{"compound": "BiFeO4", "space_group": "I4_1/a", "method": "HSE06", "remark": "doubtful", "average volume per atom [Å^3/atom]": 11.4}
{"compound": "CuGe2SeTe2", "space_group": "Imm2", "method": "PET-OMat-S (machine-learned potential)", "arithmetic mean of the Voigt and Reuss shear moduli [GPa]": 15.55, "aggregate Young's modulus Y (VRH) [GPa]": 39.78, "Voigt-Reuss-Hill Poisson ratio ν_VRH": 0.279, "aggregate compressional wave velocity V_P [km/s]": 2.958, "transverse elastic wave velocity in the polycrystal [km/s]": 1.638, "elastic Debye temperature θ_D [K]": 183.6}
{"compound": "TaNi2YO6", "space_group": "R3", "system": "lattice fixed to that of ScNi2TaO6", "method": "HSE06", "elastic Debye temperature θ_D [K]": 477.8}
{"compound": "Nb5Se2", "space_group": "I4/mmm", "method": "rev-vdW-DF2", "remark": "doubtful", "N(E) within ~0.2 eV of E_F [states/eV per atom]": 0.766}
{"compound": "ScInPbCl6", "space_group": "P312", "method": "HSE06+BSE", "binding energy of the first direct exciton [eV]": 0.772, "lowest dipole-allowed exciton energy [eV]": 3.631, "real part of the complex refractive index at 589 nm with excitonic effects": 2.200}
{"compound": "Lu4GeAsSe2", "space_group": "P2/m", "method": "PBEsol", "density ρ [g/cm^3]": 9.396, "average nearest-neighbor distance [angstrom]": 2.780, "lattice parameter along the a axis [angstrom]": 6.884, "unit cell dimension b [angstrom]": 3.973, "c [angstrom]": 6.892, "angle between the a and c axes of the conventional cell [deg]": 109.5}
{"compound": "AlMn3Ta2", "space_group": "P4/mmm", "method": "PBEsol", "lattice parameter along the a axis [angstrom]": 3.034, "c [angstrom]": 8.775, "density ρ [g/cm^3]": 11.38, "average nearest-neighbor distance [angstrom]": 2.585, "smallest first-neighbour distance of tantalum [angstrom]": 2.586, "distance from Ta to its farthest first-shell neighbor [angstrom]": 3.065}
{"compound": "C15Bi2O15W3", "space_group": "P-1", "system": "at 0.5 GPa", "method": "rVV10", "remark": "doubtful: the cell isn't fully relaxed", "average volume per atom [Å^3/atom]": 16.4, "measured": "C15Bi2O15W3 (P-1) at ambient pressure: volume = 17.61 Å³/atom (diffraction)"}
{"compound": "Pt2NiSi3", "space_group": "R3m", "method": "r2SCAN", "density ρ [g/cm^3]": 9.611, "average nearest-neighbor distance [angstrom]": 2.365, "lattice parameter along the a axis [angstrom]": 3.779, "c [angstrom]": 22.35, "average first-shell bond length around the Si site [angstrom]": 2.694}
{"compound": "ordered CdS0.8Se0.2", "space_group": "I4/m", "system": "uniaxially strained by +2% along [001]", "method": "vdW-DF-C09", "strain energy [meV atom⁻¹]": 3.154, "longitudinal stress in uniaxial tension (+) or compression (−) [GPa]": 2.426}
{"compound": "AsSbSTe2", "space_group": "Imm2", "method": "PBEsol", "enthalpy of formation [eV atom⁻¹]": 0.09}
{"compound": "MgLiBN2", "space_group": "I-4m2", "method": "PBEsol", "average volume per atom [Å^3/atom]": 12.6}
{"compound": "BaSrO2", "space_group": "P-3m1", "method": "MGGAC", "calculated E_g^dir [eV]": 3.400}
{"compound": "Sn3Si5C6Ge2", "space_group": "P3m1", "system": "under biaxial strain of +1.6% in the (0001) plane", "method": "HSE06", "N(E) within ~0.4 eV of E_F [states/eV per atom]": 0.081}
{"compound": "Pb2HfCaO6", "space_group": "P4mm", "method": "r2SCAN", "remark": "doubtful", "hole effective mass (harmonic mean over directions) [m_e]": 1.714}
{"compound": "tungsten mononitride (WN)", "space_group": "P6_3mc", "system": "under biaxial strain of +0.8% in the (0001) plane", "method": "LDA", "N(E) within ~0.4 eV of E_F [states/eV per atom]": 0.375}